Computed values

crystal & symmetry & case & theory & remark & highest-frequency Γ mode without LO–TO splitting [cm⁻¹] & lab value \\
\hline
cubic GaAs & - & +4.5% shear strain between [110] and [001] & PBE+D3 & without LO-TO splitting & 268 & unstrained GaAs (F-43m): highest zone-centre phonon 269.1 cm⁻¹ (polycrystal, 295 K, micro-Raman) \\
ZnLiAl & P4mm & on the lattice of ZnGaAl & PET-MAD-S 1.6 (machine-learned potential) & doubtful: it relaxed to a cell whose proportions differ from the given one's by over 8%; without LO-TO splitting & 380 & - \\